With DFT-PBE, we obtain for PZT 50/50 (Pb2ZrTiO6) in Pmm2 (-2.25% biaxial strain parallel to (001)) (remark: doubtful) an electron band mass of 0.53 m₀.
With DFT-r2SCAN, we obtain for rutile WO2 in P42/mnm (remark: without LO-TO splitting) an ω_max(Γ) of 722 1/cm.
Calculations on bismuth scandate (BiScO3) in R3c (-1.5% biaxial strain parallel to (0001)) with mBJ (remark: doubtful) yield a reciprocal of the direction-averaged inverse hole effective mass of 2.063 m₀.
Calculations on ReO3-type tungsten trioxide (ε_[111] = +2.4%, uniaxial) with DFT-r2SCAN yield a strain energy per atom of 4.901 meV per atom and an applied uniaxial stress (σ > 0 for tension) of 4.947 GPa.
With r2SCAN+D4, we obtain for cesium telluride (Cs2Te) in Fm-3m a theoretical energy gap of 2.20 eV. When Cs2Te (Pnma) is measured, the band gap is 3.3 eV.
With DFT-PBEsol, we obtain for BiInH6 in P4/mmm (ordered P4/mmm structure with 33% unlike-atom pairs) a total energy with respect to the Fm-3m-ordered phase of 11.13 meV per atom.
With GFN1-xTB (tight binding), we obtain for Ti3SnO8 in C2/m (+2.4% biaxial strain parallel to (001)) an electron band mass of 0.92 m₀.
Calculations on cubic cesium lead bromide in Pm-3m with LAK yield a theoretical energy gap of 2.40 eV.
With PBE+U, we obtain for LaCo2F8 in I-42m a V/N of 13.2 Å^3/atom.
Calculations on Ta5Nb in P2/m (+2.4% uniaxial strain along [001]) with DFT-r2SCAN yield a V/N of 18.2 Å^3/atom.
Calculations on Al4SbAs3 in P-43m with DFT-PBEsol yield a lowest zone-centre optic mode frequency (negative when imaginary) of 77.66 1/cm.
Calculations on tin monoxide (SnO) in Fm-3m with rev-vdW-DF2 yield an E − E(Cmce) of 307.4 meV per atom.
Calculations on ThPd2Si2 in I4/mmm with DFT-r2SCAN yield a unit cell dimension a of 4.219 Å, a c lattice constant of 10.02 Å, a ρ of 9.328 g cm⁻³, a nearest-neighbor distance averaged over all atoms of 2.585 Å, a shortest bond length from Si to its first coordination sphere of 2.368 Å and a longest Si bond length in the first coordination shell of 2.489 Å.
With DFT-r2SCAN, we obtain for a sheet of MoSSe (+3% biaxial strain in its plane) a lowest zone-centre optic mode frequency (negative when imaginary) of 124.3 1/cm.
With DFT-PBEsol, we obtain for Ti3Nb3Al2C4 in P3m1 (+0.5% biaxial strain parallel to (0001)) a V/N of 12.8 Å^3/atom.
Calculations on niobium dioxide (NbO2) in I41/amd (-1.5% biaxial strain parallel to (001)) with DFT-PBEsol yield a V/N of 11.3 Å^3/atom. As measured, unstrained NbO2 (I41/a) has a volume of 11.69 Å³/atom (diffraction).